DFT results

GW (G₀W₀@PBEsol) gives F (P6₃/m) (at a pressure of 4 GPa) a theoretical VBM–CBM gap of 9.78 eV.
DFT (PBEsol) predicts that Zn₂Cd₂LaBa (P3̄m1) has a resistivity ρ at 300 K of 84.5 micro-ohm cm.
Measurements on AlP (F-43m) find a formation enthalpy of -164.5 kJ/mol (298 K, relative to white phosphorus). HSE06 hybrid DFT gives AlP (P-6m2) (remark: doubtful: it includes the strain energy of another functional's geometry) a heat of formation of -0.13 eV per atom.
CHGNet 0.3.0 (machine-learned potential) gives SrLu2S2H4 (I4/mmm) (-0.5% uniaxial strain along [100]) (remark: without LO-TO splitting) a top zone-centre optical mode of 1139 1/cm.
r2SCAN meta-GGA predicts that InAlPBi (P222₁) (remark: without LO-TO splitting) has a top zone-centre optical mode of 362 1/cm.
Measurements on Be2RbBO3F2 (R32) find a volume of 12.53 Å³/atom (293 K, diffraction). r2SCAN meta-GGA predicts that Be₂RbBO₃F₂ (R32) has a cell volume per atom of 12.5 Å³ per atom.
r2SCAN meta-GGA gives KGeSb (P6₃mc) a lowest optical phonon frequency at Γ (imaginary shown as negative) of 36.30 1/cm.
PET-MAD-S 1.6 (machine-learned potential) gives Zr₂HfScN (P4/mmm) a K0 of 107 GPa.